HfO2(100) in P42/nmc (5.4 Å thick film) was studied in MACE-MPA-0 (machine-learned potential), where its E_surf equals 1.63 J/m^2.

Within PBE, a germanium dopant on an arsenic site (site 1 of 5) in AlGa5As5Sb in P3m1 (20% Ge doping) (remark: doubtful) is found to have a total magnetization of the cell of 0.000 Bohr magnetons and a largest local spin magnetic moment μ_spin of 0.000 Bohr magnetons.

Within HSEsol, a sheet of MoAsBr (remark: doubtful) is found to have an electron affinity (EA) of 4.98 eV.

rock-salt LuS(001) in Fm-3m (5.3 Å thick film) was studied in PBEsol, where its mean nearest-neighbor separation equals 2.653 Å, its film thickness (nucleus to nucleus) equals 3.127 Å and its smallest interatomic separation equals 2.653 Å.

tetragonal TiSrO3(100) in I4/mcm (11.1 Å thick film) was studied in PBE, where its E_surf equals 0.87 J/m^2.

Within PBE, a phosphorus dopant on a bismuth site (site 6 of 6) in Bi2AlGa in P1 (on 1 of 12 sublattice sites) is found to have a calculated gap between the highest occupied and lowest unoccupied levels of 0.000 eV.

Within PET-OMat-S (machine-learned potential), Ga2Li3 in R-3m is found to have a volume of 15.1 A^3/atom. In the lab, it shows a volume of 15.30 Å³/atom (diffraction).

Within PBE, the (100) surface of HfTiGeSi3 in C2 (6.5 Å film) is found to have a N(E) within ~0.2 eV of EF of 0.554 states/eV per atom.

Within rev-vdW-DF2, a 2D slab of SnPbO2 in P4mm (2L) is found to have a cleaving energy of 0.56 J/m^2.

Within PBEsol, a neutral Mo vacancy in W2MoN3 in P-6m2 (24-atom cell) is found to have a N(E) within ~0.4 eV of EF of 0.439 states/eV per atom.

SnPbSSe(11-20) in R3m (6.3 Å thick film) was studied in PBEsol, where its mean nearest-neighbor separation equals 2.638 Å, its film thickness (nucleus to nucleus) equals 4.113 Å and its smallest interatomic separation equals 2.422 Å.

Within LDA, BaSe2 in C2/c is found to have a volume of 30.6 A^3/atom. Experimentally, BaSe2 (C2/c) has a volume of 33.10 Å³/atom (diffraction).